Calculated properties

| crystal | symmetry | lab value | method | result |
|---|---|---|---|---|
| TaCu2KSe4 | Ama2 | volume = 25.52 Å³/atom (diffraction) | DFT (PBE) | atomic volume 27.2 Å³/atom |
| phosphorus (P) | P6_3/mmc | - | optB86b-vdW | total magnetic moment per atom 0.00 μB/atom |
| UOs2 | P63/mmc | - | DFT (r2SCAN) | E_f -0.15 eV per atom |
| ordered Cs1.5Li0.5S | P2_1/m | - | DFT (r2SCAN) | theoretical density 3.68 g/cc; ΔE vs. competing phases 37 meV/atom; atomization energy per atom 2.86 eV per atom |